{"formula": "trigonal Cl3 Cu1 Na2", "sg": "No. 164", "case": "at 12 GPa", "xc": "WC", "theoretical band gap [eV]": 2.97}
{"formula": "tetragonal Al1 Na1 Si1", "sg": "No. 129", "case": "under uniaxial strain of +1.5% in the [001] direction", "xc": "GGA-PBEsol", "lattice constant a [Å]": 4.094, "lattice constant c [Å]": 7.408, "density [g/cm³]": 2.088, "mean distance to the nearest neighbour [Å]": 2.746, "shortest distance from Na to its first shell of neighbours [Å]": 3.113, "longest distance from Na to its first shell of neighbours [Å]": 3.537, "experiment": "unstrained Al1 Na1 Si1 (anti-PbFCl type, P4/nmm): a = 4.122, c = 7.363 Å (single crystal, single-crystal XRD)"}
{"formula": "wolframite-type ScTaO4", "sg": "No. 13", "case": "under uniaxial strain of +1.5% in the [001] direction", "xc": "GGA-PBE", "hole mass (harmonic mean over directions) [m_e]": 3.379, "energy relative to the unstrained cell [meV/atom]": 1.673, "uniaxial stress, positive in tension [GPa]": 3.206}
{"formula": "hexagonal Mo1 O4 W1", "sg": "No. 187", "xc": "r²SCAN+rVV10", "theoretical band gap [eV]": 0.54}
{"formula": "CoAl2O4 spinel", "xc": "GGA-PBE", "volume [Å³ per atom]": 9.7}
{"formula": "WZ InAs", "case": "(11-20) biaxial strain, ε = +0.5%", "xc": "PET-OMat-S (machine-learned potential)", "volume [Å³ per atom]": 29.9, "experiment": "unstrained InAs (F-43m): volume 27.79 Å³/atom (diffraction)"}
{"formula": "tetragonal Hf2 K1 La1 O6", "sg": "No. 123", "xc": "PBEsol+D3(BJ)-ATM", "volume [Å³ per atom]": 13.5}
{"formula": "rhombohedral As1 B1 In1 Sb1", "sg": "No. 160", "xc": "LDA", "volume [Å³ per atom]": 22.3}
{"formula": "Sn5Si9", "sg": "Imm2", "xc": "GGA-PBEsol", "formation energy [eV per atom]": 0.13}
{"formula": "SnGeSe2", "case": "sheet, +2% biaxial strain in its plane", "xc": "GGA-PBEsol", "remark": "doubtful", "electron effective mass [electron masses]": 0.19}
{"formula": "tetragonal Lu2 Mg1 O6 Sn1", "sg": "No. 123", "xc": "MACE-MPA-0 (machine-learned potential)", "lowest optical phonon at the zone centre (negative if imaginary) [cm⁻¹]": -240.8}
{"formula": "orthorhombic Al2 As3 Ga1", "sg": "No. 44", "case": "(001) plane strained biaxially by +3%, remaining dimensions unchanged", "xc": "HSE06@PBE", "theoretical smallest direct gap [eV]": 1.556}
{"formula": "tetragonal H4 K2 Mg1", "sg": "No. 139", "xc": "PBE+D3(BJ)", "theoretical smallest direct gap [eV]": 4.005}
{"formula": "corundum-type Ga2O3", "xc": "HSE06@PBE", "theoretical smallest direct gap [eV]": 4.731, "experiment": "smallest direct gap 5.3 eV (α (corundum))"}
{"formula": "monoclinic Cu1 Na1 O4 Sc2", "sg": "No. 12", "xc": "SevenNet-0 (machine-learned potential)", "formation energy [eV per atom]": -2.56}
{"formula": "HfVSe4", "sg": "Pc", "xc": "GGA-PBEsol", "density of states within about 0.4 eV of the Fermi level [states/eV per atom]": 0.441, "spin polarisation near the Fermi level [%]": 70.03, "largest spin moment on one atom [μB]": 1.317}
{"formula": "Au", "sg": "Im-3m", "xc": "GGA-PBE", "density [g/cm³]": 18.14, "lattice constant a [Å]": 3.304, "experiment": "Au (native gold, Fm-3m): density 19.3 g/cm³"}
{"formula": "cubic Co3 Fe1", "sg": "No. 221", "case": "in the Pt3Fe lattice", "xc": "PW91", "mean Fermi velocity [10⁵ m/s]": 2.690, "spin polarisation near the Fermi level [%]": -72.67, "largest spin moment on one atom [μB]": 2.920}
{"formula": "monoclinic Ga3 In1 O6", "sg": "No. 8", "case": "in the InAl3O6 lattice", "xc": "GGA-PBEsol", "mean distance to the nearest neighbour [Å]": 1.893, "mean distance from the Ga site to its first shell of neighbours [Å]": 1.958}
{"formula": "tetragonal Hf1 O6 Ru1 Sr2", "sg": "No. 87", "xc": "GGA-PBE", "density of states within about 0.2 eV of the Fermi level [states/eV per atom]": 0.282, "spin polarisation near the Fermi level [%]": -98.77, "largest spin moment on one atom [μB]": 1.401}
{"formula": "Li2HOCl", "sg": "Pnma", "xc": "GGA-PBE", "density [g/cm³]": 1.459, "mean distance to the nearest neighbour [Å]": 1.644, "lattice constant a [Å]": 9.789, "lattice constant b [Å]": 5.462, "lattice constant c [Å]": 5.647, "mean distance from the Cl site to its 5 nearest neighbours [Å]": 2.420}
{"formula": "orthorhombic Co2 Ni1 Si6", "sg": "No. 71", "xc": "GGA-PBEsol", "lattice constant a [Å]": 3.776, "lattice constant b [Å]": 5.340, "lattice constant c [Å]": 11.31, "density [g/cm³]": 5.024, "mean distance to the nearest neighbour [Å]": 2.303, "shortest distance from Si to its first shell of neighbours [Å]": 2.297}
{"formula": "cubic C4 Si3 Sn1", "sg": "No. 215", "case": "at 4 GPa", "xc": "GW (G0W0@PBE)", "theoretical band gap [eV]": 2.48}
{"formula": "trigonal As1 Hf1 N1 Pb1", "sg": "No. 156", "xc": "r²SCAN+rVV10", "theoretical band gap [eV]": 0.00}